| Formula | Space group | System | Theory | Remark | Result | observed |
|---|---|---|---|---|---|---|
| Ag4Pd3Mn | Immm | - | MACE-MPA-0 (machine-learned potential) | - | volume 16.6 Å³ per atom | - |
| Ti2Zr4BSb2 | Amm2 | +2% biaxial strain in the (100) plane | SevenNet-l3i5 (machine-learned potential) | - | energy relative to the unstrained cell 5.363 meV/atom; mean in-plane stress, positive in tension 2.257 GPa | - |
| Al4AsSb3 | I-42m | - | PET-OMat-S (machine-learned potential) | - | shear modulus (Hill average) 30.63 GPa; Young's modulus (Hill average) 76.85 GPa; elastic constant C11 80.15 GPa; elastic constant C12 38.05 GPa; elastic constant C13 38.16 GPa; elastic constant C33 80.27 GPa | - |
| MnP-type WP | Pnma | - | LDA | - | volume 14.2 Å³ per atom | volume 14.39 Å³/atom (diffraction) |
| Ru4Hf3N7 | C2/m | - | PBEsol | - | density of states within about 0.4 eV of the Fermi level 0.563 states/eV per atom | - |
| YSc2BN4 | Pmmm | - | PET-OMat-S (machine-learned potential) | - | volume 11.1 Å³ per atom | - |
| PbIrEu | P4/nmm | at 4 GPa | r2SCAN | - | net moment 2.35 μB per atom | - |
| Pt4SiGe3 | Pmm2 | on the lattice of Sn4SiGe3 | OFR2 | - | computed band gap 0.00 eV | - |
| InZnNi6 | P-6m2 | spins ferromagnetic | r2SCAN | - | density of states within about 0.2 eV of the Fermi level 0.832 states/eV per atom; spin polarisation near the Fermi level -64.18 %; largest spin moment on one atom 0.440 μB | - |
| TaPt6Ga | P4/mmm | - | PBEsol | - | volume 15.1 Å³ per atom | - |
| Sc8Si | I4/mmm | - | MACE-MPA-0 (machine-learned potential) | - | elastic constant C44 50.88 GPa; Poisson's ratio (Hill average) 0.276; longitudinal speed of sound in a polycrystal 5.656 km/s; transverse speed of sound in a polycrystal 3.147 km/s; elastic Debye temperature 370.2 K | - |
| NbTaZnSb3 | I212121 | - | PET-OMat-S (machine-learned potential) | - | energy of formation -0.15 eV per atom | - |
| Pd4Si | P4/nmm | - | r2SCAN | - | volume 15.2 Å³ per atom | - |
| GeAs2Te4 | R-3m | +2% uniaxial strain along [11-20] | r2SCAN+rVV10 | - | computed smallest direct gap 0.242 eV | - |
| WSc6O12 | R-3 | +1% uniaxial strain along [1-100] | HSE06 | - | computed smallest direct gap 4.856 eV; energy relative to the unstrained cell 0.591 meV/atom; uniaxial stress, positive in tension 1.828 GPa | - |
| CoLa2MgC | P4/mmm | - | PBEsol | - | lowest optical phonon at the zone centre (negative if imaginary) 14.72 cm⁻¹ | - |
| CrLiCs2Br6 | P-3m1 | spins parallel | PBE0 | - | net moment 0.30 μB per atom | - |
| Ag2CaSrAsP | P-3m1 | +1.5% biaxial strain in the (0001) plane | HSE06 | - | strain normal to the (0001) plane -1.050 % | - |
| TeAsI | P3m1 | - | rev-vdW-DF2 | - | lowest optical phonon at the zone centre (negative if imaginary) 71.66 cm⁻¹ | - |
| Zn3CdSe3Te | Imm2 | - | Stillinger-Weber (force field) | - | volume 25.4 Å³ per atom | - |
| Mg3HgS3Te | P3m1 | - | HSE06 | doubtful: it includes the strain energy of another functional's geometry | energy of formation -1.04 eV per atom | - |
| C3H6N10O3 | P1 | - | mBEEF | doubtful | mean electron mass 6.35 electron masses | - |
| TaMoW2 | Fm-3m | - | r2SCAN | - | energy of formation -0.07 eV per atom | - |
| Ni4Pt4Fe | I4/mmm | -2.4% uniaxial strain along [100], other dimensions held | MACE-MPA-0 (machine-learned potential) | - | energy relative to the unstrained cell 8.977 meV/atom; uniaxial stress, positive in tension -9.430 GPa | - |